{"formula": "Nb₂Ta₂C₂TeS", "sg": "Pmn2₁", "case": "superlattice with a 2 + 2 repeat", "xc": "DFT-PBE", "remark": "doubtful: the average over energy may be far from the value at the Fermi level itself, and can even change the other way", "DOS near E_F (about ±0.4 eV) [states/eV per atom]": 0.267}
{"formula": "NbNaO₃", "sg": "Amm2", "xc": "DFT-PBEsol", "V/N [Å3/atom]": 12.3, "experiment": "NbNaO3 (Pbcm): volume = 11.89 Å³/atom (diffraction)"}
{"formula": "Pb2CSn", "sg": "P3m1", "xc": "rSCAN", "DOS near E_F (about ±0.4 eV) [states/eV per atom]": 0.464}
{"formula": "Al₂O₃", "sg": "Cmc2₁", "xc": "DFT-PBEsol", "lattice constant a [angstrom]": 9.720, "b [angstrom]": 5.531, "unit-cell parameter c [angstrom]": 4.942, "crystallographic density D_x [g/cm3]": 2.549, "mean nearest-neighbor separation [angstrom]": 1.730, "mean separation ⟨d⟩ between aluminum and its 4 closest neighbors [angstrom]": 1.771, "experiment": "Al2O3 (hexagonal, R-3c): density = 3970 kg/m³"}
{"formula": "ordered In₀.₅Ga₀.₅S", "case": "isolated sheet, two stacked monolayers, same orientation, sulfur over hollow sites", "xc": "PBE+D3(BJ)", "remark": "doubtful", "electron affinity (EA) [eV]": 4.85}
{"formula": "ZnHgSeTe", "sg": "P3m1", "xc": "SevenNet-0 (machine-learned potential)", "formation enthalpy [eV atom⁻¹]": -0.38}
{"formula": "rhombohedral BiFeO3", "sg": "R3c", "xc": "DFT (r2SCAN)", "remark": "not the ground state", "max. atomic spin moment m_s [μB]": 4.164, "experiment": "ordered moment = 3.8 μB (for Fe, approximate)"}
{"formula": "ZrS2", "case": "sheet, two layers, parallel, S over a deeper S", "xc": "optB88-vdW", "electron affinity (EA) [eV]": 5.72}